First-principles data

PET-OMat-S+D3(BJ) (machine-learned potential) run on C34H30N4S2 (No. 2), at 4 GPa finished: volume per atom = 8 Å³ per atom [experimental value: C34H30N4S2 (P-1) at ambient pressure: volume = 10.35 Å³/atom (293 K, diffraction)]
LDA run on Ag1 Ga2 Na1 Se4 (No. 121) (remark: doubtful: it includes the strain energy of another functional's geometry) finished: E_form = -0.5 eV atom⁻¹
GLLB-SC run on Pb3Te2Br2 (C2/m), +1.5% biaxial strain in the (001) plane, other dimensions held finished: computed lowest direct bandgap = 2.090 eV
optB88-vdW run on Cd1 O4 Sn1 Zn1 (No. 51), uniaxial [001] strain of -3%, laterally clamped finished: computed lowest direct bandgap = 0.732 eV
MACE-MPA-0 (machine-learned potential) run on Cu3Co (Immm) finished: volume per atom = 12 Å³ per atom
rev-vdW-DF2 run on Hf3ZrS8 (R-3m) finished: volume per atom = 23 Å³ per atom
BEEF-vdW run on ruthenium tetraoxide (No. 15) finished: volume per atom = 18 Å³ per atom
PBEsol run on HfCoGa5 (P4/mmm) finished: E_form = -0.4 eV atom⁻¹
LDA+SOC run on C1 Mn4 (No. 221) (remark: doubtful) finished: computed bandgap energy = 0.0 eV
HSE06 run on thallium(I) hexafluoroantimonate (No. 148) (remark: doubtful: two programs disagree under PBEsol) finished: Poisson's ratio (Voigt–Reuss–Hill average) = 0.275
LDA run on beta-elemental tin finished: D(E) averaged from about 0.2 eV below to about 0.2 eV above EF = 0.489 states/eV per atom, mean magnitude of the group velocity on the Fermi surface = 12.45 10⁵ m/s
HSE06 run on PbFCl-type CaFCl, (001) in-plane biaxial strain of +2.4% finished: lowest zone-center optical phonon frequency (negative if imaginary) = 114.5 cm^-1
BEEF-vdW run on CaTiPb2O6 (F-43m) (remark: doubtful: it includes the strain energy of another functional's geometry) finished: E_form = -1.9 eV atom⁻¹
PET-OMAD-S (machine-learned potential) run on Cu4 Ir1 W1 (No. 216) finished: lowest zone-center optical phonon frequency (negative if imaginary) = 84.35 cm^-1
r2SCAN run on Pt1 Ta1 (No. 221) finished: power reflection coefficient at 589 nm = 82.67 %, k (589 nm) = 3.527
HSE06 run on Ag1 Al1 Mg2 S4 (No. 42) finished: unit cell dimension a = 8.090 Å, length of lattice vector b = 8.089 Å, lattice parameter c = 10.76 Å, mass density = 2.940 g cm⁻³, mean nearest-neighbor separation = 2.345 Å